DFT results

Sn5Nb2Fe2V2 (space group Ibam, orthorhombic) | DFT-PBE | net magnetization 0.66 μB per atom
Ba2RuNbO6 (space group P4/mmm), +1% uniaxial strain along [110] | DFT-r2SCAN | net magnetization 0.12 μB per atom
erbium monosulfide (space group F-43m, cubic) | DFT-PBE | net magnetization 1.19 μB per atom
VTi3O8 (space group P-4m2, tetragonal), under an applied pressure of 5 GPa | DFT-PBE | net magnetization 0.08 μB per atom
SnRuSr2O6 (space group Fm-3m, cubic) | DFT-PBE | net magnetization 0.20 μB per atom
Au4Fe (space group R-3m, rhombohedral) | DFT (LDA) | net magnetization 0.59 μB per atom [lab value: Au4Fe (alloy, Fm-3m): saturation moment per atom = 0.52 μB (saturation magnetisation at 5 K)]
Cu2MnGaSe4 (space group I-4) | PW91 | net magnetization 0.50 μB per atom
NiAs3O9 (space group Cc) | DFT-r2SCAN | net magnetization 0.08 μB per atom
barium manganese arsenide (space group I4/mmm, tetragonal), (001) in-plane biaxial strain of +1% | DFT-PBEsol | net magnetization 0.00 μB per atom
SnGaFe6 (space group P-6m2, hexagonal) | DFT-PBE | net magnetization 1.65 μB per atom
ScFe2BiO6 (space group R3) | DFT-PBEsol | net magnetization 0.60 μB per atom
Ni5Gd (space group P6/mmm, hexagonal) | TPSS | net magnetization 1.42 μB per atom [lab value: saturation moment per atom = 1.13 μB (CaCu5 type, saturation moment per rare earth ion, Ni non-magnetic)]
VMo3Se5Te3 (space group P3m1) | DFT-PBE | net magnetization 0.07 μB per atom
ReMo3S7Se (space group P3m1, trigonal) | PBE+D3(BJ) | net magnetization 0.04 μB per atom
NiPd (space group R-3m, rhombohedral), -1% [11-20] uniaxial strain | WC | net magnetization 0.51 μB per atom
Zn2EuGe2 (space group I4/mmm, tetragonal), under an applied pressure of 0.5 GPa | DFT-PBEsol | net magnetization 1.39 μB per atom [lab value: Zn2EuGe2 (I4/mmm) at ambient pressure: saturation moment per atom = 1.32 μB (powder, in a saturating field, 2 K, magnetization at 5.5 T)]